Compound & Symmetry & Case & Functional & Remark & Result & expt. \\
\hline
UNiSb$_2$ & P4/nmm, no. 129 & - & r2SCAN+rVV10 & - & largest atomic moment 2.35 μB; magnetisation 0.00 T; size of the spin polarisation at Fermi level 0.00 %; lead of parallel spins over the best other order -43 meV per magnetic atom & - \\
SrInAlTe$_4$ & P4/nbm, no. 125 & - & HSE & - & calculated least direct gap 1.75 eV; calculated band gap with spin-orbit coupling 1.30 eV & - \\
PX-phase PbTiO$_3$ & - & (110) surface & the study of adsorption in HSE06 (starting from r2SCAN's structures) & - & adsorption energy of OH by HSE06 1.97 eV & - \\
K2ZnTe2 & Ibam & - & r²SCAN & - & bulk modulus 19 GPa & - \\
eta-Mo$_3$Co$_3$N & - & - & r²SCAN & - & density 9.52 g/cm³; energy above competing phases 12 meV/atom; cohesive energy 5.27 eV/atom; states at Fermi level 0.64 per eV per atom & - \\
wurtz-kesterite Li$_2$ZnSnS$_4$ & - & - & r²SCAN & - & static permittivity behind the polarons 7.4; mean energy of the longitudinal polar phonons 44 meV & - \\
TlLa2N & Cmcm & - & r²SCAN & - & density 8.39 g/cm³; energy above competing phases 34 meV/atom; cohesive energy 4.71 eV/atom; states at Fermi level 0.57 per eV per atom & - \\
IrO3 & R-3c & - & r²SCAN & - & shear modulus 103 GPa; Young's modulus 244 GPa & - \\
BaAl$_3$Si & I4mm, no. 107 & - & GGA-PBEsol & - & volume 21.8 Å³/atom & - \\
Sc$_2$CoZn & P4/mmm, no. 123 & (001) surface & r²SCAN & - & surface energy 1.46 J/m2 & - \\
Y$_2$Te$_3$ & Fddd, no. 70 & - & HSE & - & calculated band gap 1.17 eV & - \\
Ba$_4$PtSn$_{11}$O$_{16}$ & Pm, no. 6 & - & HSE & - & calculated band gap 1.43 eV & - \\
TiTa$_2$ & I4/mmm, no. 139 & - & r²SCAN & - & energy of formation 0.08 eV/atom & - \\
half-Heusler CaAuBi & - & - & r²SCAN & - & volume 27.4 Å³/atom & volume = 26.80 Å³/atom (diffraction) \\
LiTaTeO$_6$ & R3, no. 146 & (10$\bar{1}$0) surface & GGA-PBEsol & - & surface energy 1.34 J/m2 & - \\
AgGaTe2 & I-42d & - & r²SCAN & - & volume 30.7 Å³/atom & volume = 29.51 Å³/atom (diffraction) \\
Ti$_2$VO$_6$ & P4$_2$/mnm, no. 136 & - & r2SCAN+U+rVV10 & - & volume 10.2 Å³/atom & - \\
Zr3As & P42/n & (111) surface & r²SCAN & - & surface energy 1.75 J/m2 & - \\
GaAl$_{31}$N$_{32}$ & P$\bar{4}$3m, no. 215 & - & HSE & - & calculated band gap with spin-orbit coupling 4.54 eV & - \\
NiPt$_8$ & I4/mmm, no. 139 & - & r²SCAN & - & elongation of the equilibrium shape 1.03; flatness of the equilibrium shape 1; share of the equilibrium shape on its main form of face 45 %; mean surface energy of the equilibrium shape 1.821 J/m²; formation energy of a 5 nm particle 0.167 eV per atom; sphericity of the equilibrium shape 0.95 & - \\
Zr$_3$AsTe$_3$ & P6$_3$/m, no. 176 & (12$\bar{3}$1) surface & r²SCAN & - & surface energy 0.75 J/m2 & - \\
Al$_5$C$_3$N & P6$_3$mc, no. 186 & (0001) surface & r²SCAN & may be polar & surface energy 1.33 J/m2 & - \\
Ho5Tl2Ga & I4/mcm & (411) surface & r²SCAN & - & work function 3.47 eV & - \\
Cu2InBS4 & I-4 & - & r²SCAN & - & volume 17.4 Å³/atom & - \\